{"formula": "GaInN2(130) surface", "sg": "#26", "xc": "r2SCAN meta-GGA", "surface energy per unit area [J/m²]": 1.6}
{"formula": "BCY2(40-3) surface", "sg": "#12", "xc": "vdW-DF3-opt2", "work function Φ [eV]": 3.3}
{"formula": "Co21Sn2B6", "sg": "Fm-3m", "case": "dilute Pt solute", "xc": "r2SCAN meta-GGA", "solution energy of Pt [eV]": -0.36, "Pt dissolution enthalpy under solute-saturated conditions [eV]": 0.95, "change in supercell volume due to one Pt atom [Å³]": -1.5}
{"formula": "Gd12Ta3PO28", "sg": "C2/m", "xc": "r2SCAN meta-GGA", "remark": "the magnetic order is undecided", "highest magnetic moment on any atom [Bohr magnetons]": 6.87, "magnetization [T]": 0.00, "E(lowest non-FM order) − E(FM) [meV per magnetic atom]": -3}
{"formula": "Ca2Co12Si7", "sg": "#174", "xc": "r2SCAN meta-GGA", "crystal density [g cm⁻³]": 6.27, "energy above the convex hull of competing phases [meV/atom]": 48, "cohesion energy [eV per atom]": 4.81, "D(E_F) [per eV per atom]": 0.39}
{"formula": "O24Pb8Ti3Zr5", "sg": "#6", "case": "chlorine interstitial defect (Cl_i)", "xc": "the study of a defect in HSE06 (with r2SCAN's lattice and size correction)", "HSE06 donor charge transition level below the conduction band minimum [eV]": 2.42, "acceptor transition level of the defect above the valence band maximum (HSE06) [eV]": 1.24, "deepest defect energy level above the VBM or below the CBM, whichever is closer (DFT-HSE06) [eV]": 1.24}
{"formula": "N4ZnZr8", "sg": "#87", "case": "bismuth dissolved at low concentration", "xc": "r2SCAN meta-GGA", "solution energy of Bi [eV]": -1.36, "Bi dissolution enthalpy under solute-saturated conditions [eV]": -0.43, "change in supercell volume due to one Bi atom [Å³]": 4.7}
{"formula": "CaMoN2", "sg": "#62", "case": "spin polarisation off", "xc": "r2SCAN meta-GGA", "calculated band gap [eV]": 0.0}
{"formula": "Ga2Se2Te", "sg": "#109", "xc": "r2SCAN+rVV10", "crystal density [g cm⁻³]": 4.99, "energy above the convex hull of competing phases [meV/atom]": -10, "cohesion energy [eV per atom]": 3.39}
{"formula": "Mg18S18Se17TeZn18(10-10) surface", "sg": "#156", "xc": "r2SCAN meta-GGA", "surface energy per unit area [J/m²]": 0.5}
{"formula": "AsZnZr2(001) surface", "sg": "#38", "case": "sites: 2", "xc": "RPA, on RPBE's structures", "RPA adsorption energy of CO [eV]": -1.35}
{"formula": "vysotskite (palladium sulfide)", "case": "silver interstitial defect (Ag_i)", "xc": "a hydrogen-like model (on r2SCAN's band mass)", "remark": "a hydrogen-like estimate", "position of the defect's donor level below E_CBM [eV]": 0.02, "depth ΔE of the deepest defect level from the closer of E_c and E_v [eV]": 0.02}
{"formula": "Sr3Ga2O6", "sg": "P1", "xc": "r2SCAN0", "calculated band gap [eV]": 5.7}
{"formula": "La3N2", "sg": "P-3m1", "xc": "r2SCAN+rVV10", "shear elastic modulus [GPa]": 18, "Young modulus [GPa]": 48}
{"formula": "Au2Ni4Si7(11-1) surface", "sg": "#12", "case": "spin polarisation off", "xc": "r2SCAN meta-GGA", "work function Φ [eV]": 5.0}
{"formula": "AgBHg2S4", "sg": "#31", "xc": "r2SCAN meta-GGA", "r2SCAN-calculated ε_inf": 7.97}
{"formula": "Th2Zr3Ge4", "sg": "Pnma", "xc": "r2SCAN meta-GGA", "formation energy [eV per atom]": -0.9}
{"formula": "Li4Ir", "sg": "P4/mcc", "xc": "r2SCAN+rVV10", "Wulff shape flatness": 1, "area fraction of {001} facets in the Wulff shape [%]": 0.0}
{"formula": "Heusler Cu2InZr(111) surface", "xc": "r2SCAN meta-GGA", "surface energy per unit area [J/m²]": 1.7}
{"formula": "raspite (PbWO4)", "sg": "P21/c", "case": "neutral O vacancy, O-rich", "xc": "r2SCAN meta-GGA", "formation energy [eV]": 5.1}
{"formula": "6H-BaFeO3", "sg": "#194", "xc": "r2SCAN meta-GGA", "bulk modulus B [GPa]": 143, "measured": "BaFeO3 (Pm-3m): bulk modulus 120 GPa (powder X-ray diffraction in a diamond-anvil cell to 50 GPa)"}
{"formula": "Sc5Sn(010) surface", "sg": "#63", "xc": "r2SCAN meta-GGA", "work function Φ [eV]": 3.6}
{"formula": "Pt2SmZn3", "sg": "#191", "xc": "RPBE", "remark": "−1.88 eV on another face", "O adsorption energy (RPBE) [eV]": -2.34}
{"formula": "Li5AlSi2O8", "sg": "P21", "xc": "r2SCAN meta-GGA", "crystal density [g cm⁻³]": 2.56, "energy above the convex hull of competing phases [meV/atom]": 21, "cohesion energy [eV per atom]": 5.49}